## SrCaAs4 [C2/m]
HISS+SOC results
average volume per atom: 25 Å3/atom

## Rh4Ni3PtGe4 [P-43m], at 3 GPa
r²SCAN+SOC results
average volume per atom: 15 Å3/atom

## Ba2 Hf1 O9 Sr1 Zr2 [P-3m1]
SevenNet-0 (machine-learned potential) results
average volume per atom: 15 Å3/atom

## Ge5 S1 Se2 Te2 [R-3m], at 4 GPa
SOGGA11 results
average volume per atom: 21 Å3/atom

## Gd2 In1 Ni2 [P4/mbm]
DFT (r2SCAN) results
average volume per atom: 20 Å3/atom

## Cl3 K1 Zr1 [P63/mmc]
TM results
average volume per atom: 25 Å3/atom

## F6 N1 O2 Pt1 [Cmmm]
rev-vdW-DF2 results
average volume per atom: 13 Å3/atom

## Ca1 Ni1 Si2 [P63/mmc]
PET-OMat-S (machine-learned potential) results
average volume per atom: 18 Å3/atom

## Hf2 N3 Na1 [P-3m1]
DFT (r2SCAN) results
average volume per atom: 12 Å3/atom

## pyrochlore lanthanum stannate, -3% uniaxial strain along [001]
DFT (PBEsol) results
average volume per atom: 14 Å3/atom

## NaAg3HfTe4 [P-43m], +1.6% uniaxial strain along [001]
DFT (r2SCAN) results
average volume per atom: 33 Å3/atom

## RhAgCu6 [Pmm2]
DFT (PBEsol) results
average volume per atom: 12 Å3/atom

## Se2 Te2 W1 Zr1 [P-3m1]
rev-vdW-DF2 results
average volume per atom: 24 Å3/atom

## Ba1 F1 Sb1 Se2 [P21/c]
r²SCAN+D3(BJ)-ATM results
average volume per atom: 28 Å3/atom
observed: Ba1 F1 Sb1 Se2 (P-1): volume = 26.88 Å³/atom (293 K, diffraction)

## Ag1 F4 Pd1 [C2/m]
vdW-DF-C09 results
average volume per atom: 14 Å3/atom

## Cd1 Mn1 Zr2 [P4/mmm], at 7.5 GPa
DFT (PBEsol) results
average volume per atom: 17 Å3/atom